Simulation summary

Calculations on ZnCdGe₂P₂As₂ in No. 5 with hybrid DFT (HSE06) yield an electron effective mass of 0.08 mₑ.
Calculations on In₂ZnN in No. 63 (+1.5% uniaxial strain along [100]) with MACE-MPA-0 (machine-learned potential) yield an E_strain of 0.506 meV/atom and a σ_uniaxial (tensile > 0) of 0.596 GPa.
Calculations on Cr₂TiTaN₄ in No. 8 with DFT (r2SCAN) yield a total magnetic moment per atom of 0.0 μ_B/atom.
Calculations on Sc3Cu4Si4 in Immm with DFT-PBEsol yield a D(E) averaged from about 0.4 eV below to about 0.4 eV above EF of 0.264 states/eV per atom.
With hybrid DFT (HSE06), we obtain for AgAu4Sn in F-43m (remark: doubtful: it includes the strain energy of another functional's geometry) an E_f of 0.0 eV per atom.
With DFT (r2SCAN), we obtain for orthorhombic strontium molybdate(IV) (+0.75% uniaxial strain along [001]) a V/N of 13 Å^3/atom.
Calculations on Fe₂CoNiGe₈ in No. 71 (+0.8% biaxial strain in the (010) plane) with PBEsol+DMFT yield a long-time d-shell moment in the paramagnet (maximum over sites) of 0.499 μB, a largest instantaneous d-shell magnetic moment of 1.699 μB and a quasiparticle mass renormalization of 1.632.
Calculations on 1T-tantalum diselenide with rev-vdW-DF2 yield a V/N of 22 Å^3/atom. As measured, TaSe2 (P63/mmc) has a volume of 21.58 Å³/atom (diffraction).
Calculations on Mn₃FeNi₄ in No. 123 with DFT-PBEsol yield a V/N of 12 Å^3/atom.
With revTPSS, we obtain for AlB2N3 in C2/m (at 1.5 GPa) (remark: doubtful) a directional harmonic mean hole mass ⟨1/mh*⟩⁻¹ of 1.008 mₑ.
Calculations on MnFe₂Ni₈ in No. 12 (+3.6% uniaxial strain along [100]) with DFT (LDA) yield a total magnetic moment per atom of 1.2 μ_B/atom.
Calculations on Sc₃FeO₆ in No. 36 with PET-OMat-S (machine-learned potential) (remark: not the ground state) yield a Voigt–Reuss–Hill shear modulus of 48.53 GPa, a VRH Young's modulus of 131.4 GPa, a νH of 0.354, a vL (polycrystal) of 7.168 km/s, a polycrystalline transverse sound velocity of 3.408 km/s and a Debye temperature derived from elastic moduli of 507.2 K.